First-principles data

At the PET-OMat-S (machine-learned potential) level, InScN2 [Pm] (uniaxial [100] strain of +1.5%) shows a volume of 12.4 A^3/atom.
According to PBEsol, Zr3HfO8 [P4/mmm] (under 2.5 GPa pressure) has a volume of 10.7 A^3/atom.
According to PBE, Sn3GeSi2N8 [Pm] (under biaxial strain of -0.75% in the (001) plane) has a volume of 13.9 A^3/atom.
Experiment gives Pt (Fm-3m) a volume of 15.09 Å³/atom (diffraction). At the PBE level, Pt shows a volume of 15.6 A^3/atom.
Measurements on ZrCl4 (P2/c) find a volume of 27.82 Å³/atom (diffraction). According to optB88-vdW, ZrCl4 [C2/c] has a volume of 26.8 A^3/atom.
At the PBEsol level, GeTiN2 [R-3m] (under 15 GPa pressure) shows a volume of 9.1 A^3/atom.
At the SevenNet-0 (machine-learned potential) level, Co6Nb7 [R-3m] shows a volume of 14.5 A^3/atom.
Experimentally, SnSe (Fm-3m) has a volume of 27.27 Å³/atom (diffraction). At the rev-vdW-DF2 level, SnSe [P4/nmm] shows a volume of 27.5 A^3/atom.
According to PBE+D3(BJ), SbVSe4 [P-6m2] has a volume of 22.3 A^3/atom.
At the Tersoff (force field) level, GeSi7 [P-4m2] (under biaxial strain of -2% in the (001) plane) shows a volume of 19.9 A^3/atom.
In the lab, LiNbO3 (R-3c) shows a volume of 10.29 Å³/atom (diffraction). According to r²SCAN, paraelectric LiNbO3 [R-3c] has a volume of 10.6 A^3/atom.
At the vdW-DF-C09 level, SbBP2 [P3m1] shows a volume of 17.9 A^3/atom.
As measured, Al (Fm-3m) has a volume of 16.60 Å³/atom (diffraction). At the MACE-MPA-0 (machine-learned potential) level, dhcp Al [P63/mmc] shows a volume of 16.5 A^3/atom.
According to r²SCAN+rVV10, BiSbTe3 [R3m] has a volume of 34.0 A^3/atom.
According to SevenNet-0 (machine-learned potential), GaAlBaO3F2 [P-62c] has a volume of 13.7 A^3/atom.
According to PBE+D3(BJ), HgCdSeTe [Pmm2] has a volume of 32.3 A^3/atom.
According to PBEsol, ScCsTl2F6 [I4/m] (under 2 GPa pressure) has a volume of 18.8 A^3/atom.
According to MACE-MPA-0 (machine-learned potential), NbVO4 [Cmmm] (under biaxial strain of +2% in the (100) plane) has a volume of 12.0 A^3/atom.
Measurements on SiO2 (C2/c) find a volume of 11.45 Å³/atom (diffraction). At the PBEsol level, coesite (SiO2) [C2/c] shows a volume of 11.6 A^3/atom.
Measurements on SnBaAg2S4 (I222) find a volume of 24.78 Å³/atom (diffraction). According to r²SCAN, SnBaAg2S4 [C2/m] has a volume of 23.6 A^3/atom.
According to r²SCAN, Si5Ge3Sn2 [R3m] (uniaxial [0001] strain of +2.4%) has a volume of 24.0 A^3/atom.
At the optB88-vdW level, AgB [P63/mmc] shows a volume of 13.1 A^3/atom.
At the GFN1-xTB (tight binding) level, In6P3As2Sb [P-4m2] (-2.4% uniaxial strain along [110]) shows a volume of 28.0 A^3/atom.
According to r²SCAN+D3(BJ), Mo2SSe3 [P-3m1] has a volume of 19.8 A^3/atom.